Calculated properties

Compound; Space group; System; Theory; Computed band gap Eg [eV]; experiment
LiSr2AgO4; No. 123; uniaxial [001] strain of -3%; TASK; 1.39; -
In3PAs2; No. 186; -; r²SCAN; 0.38; In3PAs2 (alloy, F-43m): band gap 0.7 eV (0 K, transmission edge and photoluminescence)
RuPSe; No. 14; same cell size and shape as RuAsSe; HSE; 0.83; -
GeSi7C8; No. 216; same cell size and shape as SnSi7C8; PBEsol+D3(BJ); 1.36; -